DFT results

formula  symmetry  system  functional  remark  result  experiment
beta-quartz germania  -  -  r2SCAN  -  calculated band gap 3.87 eV  GeO2 (rutile, P42/mnm): band gap = 4.6 eV (single crystal, spectroscopic ellipsometry)
Al6P3As2Sb  Cm, monoclinic  -  PBEsol  doubtful: it relaxed to a cell whose proportions differ from the given one's by over 8%  hole mass (harmonic mean over directions) 0.285 m_e  -
M'-yttrium tantalate  P2/c, monoclinic  +3% equibiaxial strain in (100)  MACE-MPA-0 (machine-learned potential)  -  energy relative to the unstrained cell 13.77 meV/atom; mean in-plane stress, positive in tension 5.029 GPa  -
zirconium titanate  Cmmm, orthorhombic  -  HSE06  -  calculated band gap 3.60 eV  ZrTiO4 (alloy, Pbcn): band gap = 3.65 eV (diffuse reflectance at room temperature)
monoclinic Y2O3  C2/m  -  HSE06@PBE  -  calculated smallest direct gap 5.964 eV  Y2O3 (cubic, Ia-3): band gap = 5.6 eV
barium lithium sulfide (BaLi2S2)  P-3m1, trigonal  -  PBE+D3(BJ)  doubtful  mean electron effective mass 0.69 m_e  -
bcc iron  -  -  PBEsol  -  net magnetic moment 2.20 μB/atom  saturation moment per atom = 2.2 μB (bcc)
yttrium scandium indium nitride (YSc2In2N5)  R3m, rhombohedral  +2.4% equibiaxial strain in (0001)  LDA  doubtful  energy relative to the unstrained cell 17.77 meV/atom  -
intermetallic TaV2W3  Cmmm, orthorhombic  +1.5% [100] uniaxial strain  PET-OMat-S (machine-learned potential)  -  energy relative to the unstrained cell 2.458 meV/atom; uniaxial stress, positive in tension 3.384 GPa  -
Cs2ZnSeSO6  R-3m  +1% biaxial strain in the (0001) plane  PBEsol  -  volume 16.9 Å³/atom  -
Zn3CdS2Se2  P3m1, trigonal  external pressure of 4 GPa  HSE06+D3(BJ)-ATM  -  calculated smallest direct gap 1.884 eV  -
scandium gallium nitride (Sc3Ga2N5)  Immm, orthorhombic  in the unit cell of Sc3In2N5  PBEsol  without LO-TO splitting  highest zone-center phonon frequency 547 cm-1  -